First-principles data

[r2SCAN] (112̄0)-oriented La₂ScY surface in R3m, rhombohedral, 7.0 Å film: calculated band gap = 0.0 eV
[HISS+SOC] (100)-oriented CdISbSe₂ surface in C2/m, monoclinic, 13.5 Å film: calculated band gap = 1.4 eV
[r2SCAN+rVV10] L21 Co₂FeGa, substitutional Pt on the Ga site, 1 in 8: substitution energy = 0.9 eV
[vdW-DF3-opt1] CGe₃Si₄ in Cm, monoclinic: calculated band gap = 0.0 eV
[r2SCAN] N₃Y₂Zr in I4/mmm, tetragonal, neutral Zr vacancy defect, 30-atom cell, from the pure elements: formation energy = 3.6 eV
[WC] HLiPd in P4/mmm, tetragonal (remark: doubtful: it includes the strain energy of another functional's geometry): formation energy = -0.4 eV/atom
[HSE06] AsLuP₃Te₄Y₇ in Cm, monoclinic, close pair: density of states within about 0.4 eV of the Fermi level = 0.305 states/eV per atom
[HSEsol] LaMg₉Y₂ in R3̄m, rhombohedral, substitutional Ba on the La site, 1 in 4: density of states within about 0.4 eV of the Fermi level = 0.690 states/eV per atom
[r2SCAN+SOC] AlCuMg₃Y₃Zn in P6̄, hexagonal, substitutional Lu on the Y site, 1 in 9: density of states within about 0.4 eV of the Fermi level = 0.684 states/eV per atom
[GLLB-SC] Ga6Se5S in Cm, sheet, 1 layer: calculated band gap = 3.4 eV
[PBEsol+DMFT] (100)-oriented GeTaV surface in P4/nmm, tetragonal, 5.4 Å film: calculated band gap = 0.0 eV
[r2SCAN] Ca5ZnO6 in C2/m: electron effective mass = 0.42 m_e
[EV93] GeS in P3m1, sheet, 2 layers (remark: doubtful): ionization potential = 6.0 eV [measured: GeS (orthorhombic (GeS-type, Pnma)): ionisation energy = 5.7 eV (photoemission)]
[PBEsol+DMFT] Rh4Co in I4/m, (110) surface, 4.2 Å film: largest lasting moment of a d shell in the paramagnet = 1.465 μB, largest instantaneous moment of a d shell = 1.899 μB, mass enhancement of the quasiparticles = 2.210
[BEEF-vdW] AgAuIn in P4/nmm, tetragonal: calculated band gap = 0.0 eV
[LDA] CsF₃Sn in Pnma, orthorhombic (remark: doubtful: this method may have relaxed the cell to another structure than the given one): calculated smallest direct gap = 3.599 eV